Q: What does r²SCAN give for the (11-20) surface plane of sodium gallium silicide (NaGaSi) in P6_3/mmc, #194 (4.1 Å thick film)?
A: The ionization potential (IP) is 3.3 eV.

Q: What does r²SCAN give for the (001) surface plane of intermetallic Y3Fe4Ga4 in I-43m, #217 (3.6 Å thick film)?
A: The theoretical energy gap is 0.0 eV.

Q: What does GGA-PBEsol give for cesium chromium sulfide (Cs4CrS4) in I-42m, #121?
A: The E_form is -1.0 eV atom⁻¹.

Q: What does HSEsol give for the (010) surface of PbHfO3 in P21/m (10.3 Å film)?
A: The theoretical Eg^dir is 3.731 eV.
Experiment gives bulk PbHfO3 (perovskite, Pbam) a band gap of 3.4 eV (optical measurement).

Q: What does GGA-PBEsol give for the (100) surface of KAgInCl6 in C2 (13.8 Å film)?
A: The average DOS within approximately ±0.2 eV of the Fermi level is 0.566 states/eV per atom.

Q: What does r²SCAN+D3(BJ)-ATM give for Zr_V⁰ in a sheet of zirconium vanadium selenide (Zr2VSe6) (36-atom simulation cell)?
A: The work function Φ is 5.8 eV.

Task: estimate the BLYP result for the (110) surface plane of strontium lead selenide (SrPbSe2) in P4/mmm, #123 (18.4 Å thick film).
Answer: EA 2.5 eV

Q: What does HSE give for O_P in a sheet of phosphorus (substitution level 1/48) (remark: doubtful: the cell isn't fully relaxed)?
A: The work function Φ is 4.9 eV.

Q: What does MS-PBEl give for C_i⁰ in La6PtSe3S2 in P-1, #2 (36 atoms per supercell, pure elements as reference) (remark: doubtful: it includes the strain energy of another functional's geometry)?
A: The defect formation energy is 2.0 eV.

Task: estimate the GGA-PBEsol result for a (001) film of CsF2 (about 11 Å thick, with Cl for the outermost F).
Answer: theoretical energy gap 0.0 eV

Task: estimate the r²SCAN result for the (100) surface of Cd2Hg2ZnSe5 in I-4m2 (8.5 Å film).
Answer: EA 4.5 eV

Q: What does HSE give for the (100) surface plane of Li2BaSiTe4 in I-42m, #121 (15.0 Å thick film)?
A: The EA is 4.1 eV.

Q: What does GGA-PBEsol give for Zn3CdSn4As6Sb2 in P1?
A: The enthalpy of mixing ΔH_mix from the C2 end members Cd2Sn2As3Sb and Zn2Sn2As3Sb is 5.112 meV/atom.

Q: What does PBEsol+U give for the (100) surface of ReCr2O6 in P42/mnm (9.0 Å film)?
A: The net magnetization is 0.8 Bohr magnetons per atom.

Q: What does HSE give for the (11-20) surface plane of Hf2ZrC2N in P-3m1, #164 (6.5 Å thick film)?
A: The work function Φ is 3.0 eV.

Task: estimate the GGA-PBEsol result for rubidium rhodium fluoride (Rb2RhF6) in P-3m1, #164.
Answer: average DOS within approximately ±0.2 eV of the Fermi level 0.836 states/eV per atom, spin polarisation near the Fermi level -98.36 % and max. atomic spin moment ms 0.586 Bohr magnetons